First-principles data

formula	space group	system	method	remark	result	experiment
TiSSe	I212121	-	PBEsol	-	lattice constant a 5.472 Å; lattice constant b 5.506 Å; lattice constant c 10.16 Å; density 3.447 g/cm³; mean distance to the nearest neighbour 2.303 Å; shortest distance from Ti to its first shell of neighbours 2.262 Å	-
tetragonal RuFeCoGa	P4_2/mmc	-	PBEsol	-	density of states within about 0.4 eV of the Fermi level 0.692 states/eV per atom; spin polarisation near the Fermi level 15.66 %; largest spin moment on one atom 2.788 μB; energy relative to the F-43m order -7.732 meV/atom	-
trigonal BiGaSO6	P312	-	PBEsol	-	elastic constant C33 221.0 GPa; elastic constant C44 77.44 GPa; Poisson's ratio (Hill average) 0.310; longitudinal speed of sound in a polycrystal 6.258 km/s; transverse speed of sound in a polycrystal 3.284 km/s; elastic Debye temperature 487.7 K	-
Ge2SeTe	Pmn21	+1.2% biaxial strain in the (010) plane	GW (G0W0@HSE06)	-	theoretical band gap 1.06 eV	-
monoclinic Hf2Se3	C2/m	on the lattice of Hf2S3	r2SCAN	-	bulk modulus 128 GPa	-
tetragonal IrNi6Au	P4/mmm	-	r2SCAN	-	theoretical band gap 0.00 eV	-
orthorhombic Cu3Co	Immm	-	N12	doubtful: it includes the strain energy of another functional's geometry	energy of formation 0.18 eV per atom	-
C10H8Br2Fe	P21	-	PET-OMat-S+D3(BJ) (machine-learned potential)	without LO-TO splitting	top optical phonon 3184 cm⁻¹	highest zone-centre phonon = 3110 cm⁻¹ (powder, 295 K, FTIR in KBr pellet)
AgBSe2	I-42d	-	EV93	-	theoretical smallest direct gap 2.056 eV	-
InGaAl5Sb7	R3m	-	PBEsol	-	lowest optical phonon at the zone centre (negative if imaginary) 24.44 cm⁻¹	-
trigonal SrTeWO6	P3	on the lattice of BaTeWO6	r2SCAN	-	shear modulus (Hill average) 22.35 GPa; Young's modulus (Hill average) 57.01 GPa; elastic constant C11 104.7 GPa; elastic constant C12 54.49 GPa; elastic constant C13 17.65 GPa	-
γ-ZrH	P42/mmc	+1.6% biaxial strain in the (001) plane	PET-MAD-S 1.6 (machine-learned potential)	-	energy relative to the unstrained cell 2.669 meV/atom; mean in-plane stress, positive in tension 1.968 GPa	-
tetragonal WPt4	I4/m	+2.4% biaxial strain in the (110) plane, other dimensions held	LDA	-	density of states within about 0.2 eV of the Fermi level 0.913 states/eV per atom	-
monoclinic CS2	C2/c	-	r2SCAN+D3(BJ)	-	shear modulus (Hill average) 3.31 GPa; Young's modulus (Hill average) 8.41 GPa	-
trigonal PbBeZn2Se4	P3m1	-	r2SCAN	-	theoretical smallest direct gap 1.462 eV	-
orthorhombic Cu2CrSe4	Ama2	-	HSE12	-	theoretical band gap 0.00 eV	-
rhombohedral InGa6N7	R3	-	r2SCAN	-	mean electron mass 0.15 electron masses	-
orthorhombic V3RhPt4	Amm2	-	r2SCAN	-	longest distance from Pt to its first shell of neighbours 2.810 Å	-
cubic Rh2CuGe	Fm-3m	-	LDA	-	density of states within about 0.2 eV of the Fermi level 0.391 states/eV per atom; mean Fermi velocity 5.188 10⁵ m/s	-
orthorhombic Ba2ZnS3	Pnma	+1.6% biaxial strain in the (001) plane	PBEsol	-	theoretical band gap 1.80 eV	unstrained Ba2ZnS3 (Pnma): band gap = 3.18 eV (powder, optical absorption spectrum)
BeCdHgSe3	Cm	-	HSE06	-	energy of formation -0.62 eV per atom	-
NbMoF6	P4/mmm	-	PET-OMat-S (machine-learned potential)	-	lowest optical phonon at the zone centre (negative if imaginary) -28.33 cm⁻¹	-
orthorhombic Ti2N2S	Cmc2_1	+2% uniaxial strain along [001], other dimensions held	r2SCAN	-	mean distance to the nearest neighbour 1.976 Å; shortest distance from Ti to its first shell of neighbours 1.898 Å; longest distance from Ti to its first shell of neighbours 1.915 Å	-
PuSi	Pnma	-	PBEsol	-	density of states within about 0.4 eV of the Fermi level 2.723 states/eV per atom; spin polarisation near the Fermi level 81.81 %; shear modulus (Hill average) 28.23 GPa; Young's modulus (Hill average) 75.94 GPa; largest spin moment on one atom 4.932 μB; Poisson's ratio (Hill average) 0.345	-